How well do first-principles methods describe C8H5BF3IO4 (P-1)?

Volume: calculated: r2SCAN+rVV10 11.26 Å³/atom | experiment: 12.29 Å³/atom (298 K, diffraction)